First-principles data

LDA gives a sheet of Pt4Se5STe2 (remark: doubtful: it includes the strain energy of another functional's geometry) a mixing energy relative to isostructural Pt2Se3Te and Pt2S3Te sheets of -1.837 meV/atom.

PBE predicts that boron substituting for carbon in cubic dititanium carbide (12.5% B) has an a-axis lattice constant of 8.665 Å, an average bond length at the dopant site (6 nearest neighbors) of 2.163 Å and a ΔV_atom/V_atom of 1.015 %.

r2SCAN gives PbZnSSe in P63mc a theoretical bandgap of 0.95 eV.

PBEsol predicts that a neutral cadmium-site vacancy in alpha-cadmium sulfate (24-atom cell) has a mean outward displacement of first-shell atoms from the defect site of 0.026 Å and a largest displacement magnitude among host-lattice atoms of 0.443 Å.

PBE predicts that HfTi2N3 in P-3m1 has an a-axis lattice constant of 3.094 Å, a lattice parameter c of 7.486 Å, a theoretical density of 8.463 g cm⁻³, an average nearest-neighbor distance of 2.166 Å and a minimum atomic pair distance r_min of 2.138 Å.

r2SCAN predicts that a neutral tellurium-site vacancy in wurtzite cadmium telluride in P63mc (36-atom cell) has a mean outward displacement of first-shell atoms from the defect site of -0.335 Å and a largest displacement magnitude among host-lattice atoms of 0.750 Å.

PBE predicts that neutral interstitial lithium in BiFe2AlO6 in R3 (40-atom cell) has a total magnetic moment per cell of 1 Bohr magnetons and a largest local spin magnetic moment μ_spin of 3.466 Bohr magnetons.

EAM (force field) predicts that hcp cobalt in P63/mmc has an average volume per atom of 11.1 Å^3/atom. In the lab, it shows a volume of 11.07 Å³/atom (diffraction).